Simulation summary

La9Co2NiBi3 (P-3m1), -1.2% uniaxial strain along [1-100] by DFT (PBEsol) → calculated band gap 0.0 eV
Al2 O4 Zn1 (Cmcm) by DFT (PBEsol) (remark: without LO-TO splitting) → highest zone-center phonon frequency 738 cm⁻¹ [experiment: Al2 O4 Zn1 (Fd-3m): highest zone-centre phonon = 758 cm⁻¹ (single crystal, Raman)]
Ag5 Ni3 (P2/m) by MACE-MPA-0 (machine-learned potential) → volume 15 Å³ per atom
Al1 Ga2 N2 P1 (Imm2) by GAM → mean electron effective mass 0.17 electron masses
Cd1 Cu2 Sc3 (P4/mmm) by DFT-LDA → formation energy -0.3 eV per atom
Mg2Al2Se5 (P-3m1), at 2 GPa by rev-vdW-DF2 → hole mass (harmonic mean over directions) 0.593 m_e
Br2 Cl4 Cs2 Te1 (I4/mmm) by OFR2 → mean electron effective mass 0.53 electron masses
CrSO6 (P4/mmm) by DFT (PBEsol) → net magnetic moment 0.2 μB per atom
Ba1 I1 Se1 (Immm) by PET-MAD-S 1.6 (machine-learned potential) → bulk modulus 18 GPa
Fe4 Hg1 Ta1 (F-43m) by DFT (PBEsol) (remark: without LO-TO splitting) → highest zone-center phonon frequency 349 cm⁻¹
Hf2Cu2GeSiSb2 (P-4m2) by HSE06 hybrid DFT → formation energy -0.4 eV per atom
PuRh3 (Pm-3m), +2% biaxial strain in the (110) plane by r2SCAN meta-GGA → density 14.36 g/cm³, mean distance to the nearest neighbour 2.757 Å, shortest distance from Pu to its first shell of neighbours 2.757 Å, longest distance from Pu to its first shell of neighbours 2.863 Å, strain normal to the (110) plane -1.765 %
Ta15Ru (Pm-3m), at 5 GPa by r2SCAN meta-GGA → lattice constant a 6.525 Å, density 16.83 g/cm³, mean distance to the nearest neighbour 2.803 Å, shortest distance from Ru to its first shell of neighbours 2.781 Å, longest distance from Ru to its first shell of neighbours 2.781 Å, change in volume -2.243 %
Al1 Ga6 Li1 (P4/mmm), 10 GPa by HSE06 hybrid DFT → density of states within about 0.2 eV of the Fermi level 0.344 states/eV per atom
CaSi4O4 (I41/amd) by DFT (PBEsol) (remark: doubtful: two programs disagree under PBEsol) → formation energy -1.2 eV per atom
LuVO3 perovskite, 10 GPa by HSE06 hybrid DFT (remark: doubtful) → calculated band gap 2.3 eV
CrPt4Ni3 (I4/mmm) by PBEsol+DMFT → calculated band gap 0.0 eV
S2 Se2 V1 Zr1 (C2/m) by HSE06 hybrid DFT → net magnetic moment 0.2 μB per atom
Ba2 Cd1 O6 U1 (Fm-3m) by HSE06 hybrid DFT → volume 16 Å³ per atom
Al2 Ge4 Mn6 Sc1 (P-6m2), spin-paired calculation by r2SCAN meta-GGA (remark: doubtful: it includes the strain energy of another functional's geometry) → energy relative to the ferromagnetic start 488.3 meV per Mn atom
CsK5P2 (P3m1), on the lattice of RbK5P2 by HSEsol → mean electron effective mass 0.20 electron masses
Ga1 Li2 Pt2 (Immm) by PET-MAD-S 1.6 (machine-learned potential) → shear modulus (Hill average) 29.57 GPa, Young's modulus (Hill average) 77.91 GPa, Poisson's ratio (Hill average) 0.318, longitudinal speed of sound in a polycrystal 3.350 km/s, transverse speed of sound in a polycrystal 1.732 km/s, elastic Debye temperature 229.3 K
Cd2 Cu1 V1 (P4/mmm) by TM → net magnetic moment 0.0 μB per atom
SrPdNiAl5 (Imm2) by HSE06 hybrid DFT → calculated band gap 0.0 eV